compound	symmetry	case	theory	remark	result	measured
LaAlSi	I41md, no. 109	ε_biax = +1% in the (001) plane	PET-OMat-S (machine-learned potential)	without LO-TO splitting	highest optical phonon frequency at Γ 409 cm⁻¹	unstrained LaAlSi (body-centered tetragonal, LaPtGe-type, I41md): highest zone-centre phonon = 422 cm⁻¹ (single crystal, 300 K, polarized Raman spectroscopy)
BaSrHf2O6	Fm-3m, no. 225	-	rSCAN	doubtful: it includes the strain energy of another functional's geometry	ΔEf -3.7 eV per atom	-
Bi3P4	-	two-dimensional crystal	PBEsol+D3(BJ)	-	D(E) averaged from about 0.2 eV below to about 0.2 eV above EF 0.631 states/eV per atom	-
zinc blende BeS	-	ε = +1.5% along [001], all other strain components zero	DFT (r2SCAN)	-	E_strain 1.538 meV atom⁻¹; longitudinal stress in uniaxial tension (+) or compression (−) 2.410 GPa	-